Simulation summary

cubic ordered Ba0.5Sr0.5FeC3 [Fm-3m]
functional: DFT-r2SCAN
remark: doubtful; without LO-TO splitting
highest Γ-point phonon frequency: 533 cm^-1

tetragonal intermetallic Co5Li [P4/mmm]
functional: DFT-HSE06
remark: without LO-TO splitting
highest Γ-point phonon frequency: 374 cm^-1

tetragonal calcium osmium oxide (CaOsO4) [I41/a]
functional: DFT-HSE06
remark: without LO-TO splitting
highest Γ-point phonon frequency: 899 cm^-1

monoclinic lead oxide (PbO2) [C2/m], at 3 GPa
functional: DFT-PBEsol
remark: without LO-TO splitting
highest Γ-point phonon frequency: 626 cm^-1
experiment: PbO2 (P42/mnm) at ambient pressure: highest zone-centre phonon = 653 cm⁻¹ (Raman)

AgGaSnO4 [I-4]
functional: DFT-HSE06
remark: without LO-TO splitting
highest Γ-point phonon frequency: 788 cm^-1

rhombohedral ordered Mg0.4Hg0.6S0.8Se0.2 [R3m]
functional: DFT-PBEsol
remark: without LO-TO splitting
highest Γ-point phonon frequency: 349 cm^-1

tetragonal ordered Cd0.5Hg0.25Zn0.25Te [P-4m2]
functional: Stillinger-Weber (force field)
remark: without LO-TO splitting
highest Γ-point phonon frequency: 258 cm^-1

LaAgMgGa4 [P4/mmm]
functional: DFT-PBEsol
remark: without LO-TO splitting
highest Γ-point phonon frequency: 233 cm^-1

tetragonal intermetallic SrMgZnGa2 [I-4m2], +1.5% biaxial strain in the (110) plane
functional: vdW-DF-cx
remark: without LO-TO splitting
highest Γ-point phonon frequency: 250 cm^-1

wurtzite BP [P63mc], +1.6% uniaxial strain along [11-20], other dimensions held
functional: DFT-PBEsol
remark: without LO-TO splitting
highest Γ-point phonon frequency: 798 cm^-1
experiment: unstrained BP (zinc blende, F-43m): highest zone-centre phonon = 794 cm⁻¹ (300 K, Raman scattering)

hexagonal gallium arsenide (GaAs) [P63/mmc]
functional: DFT-r2SCAN
remark: without LO-TO splitting
highest Γ-point phonon frequency: 174 cm^-1
experiment: GaAs (F-43m): highest zone-centre phonon = 269 cm⁻¹ (far-infrared ellipsometry)

CdRu2Al3 [P4/mmm]
functional: PET-OMAD-S (machine-learned potential)
remark: without LO-TO splitting
highest Γ-point phonon frequency: 413 cm^-1

monoclinic ordered Ba0.5Sr0.5ScSe3 [Cm]
functional: DFT-PBEsol
remark: without LO-TO splitting
highest Γ-point phonon frequency: 270 cm^-1

rhombohedral ordered InP0.8As0.2 [R3m]
functional: GFN1-xTB (tight binding)
remark: without LO-TO splitting
highest Γ-point phonon frequency: 349 cm^-1

cubic intermetallic AgLaYAl [F-43m]
functional: DFT-HSE06
remark: without LO-TO splitting
highest Γ-point phonon frequency: 209 cm^-1

cubic intermetallic RhTi3 [Pm-3m]
functional: DFT-PBEsol
remark: without LO-TO splitting
highest Γ-point phonon frequency: 295 cm^-1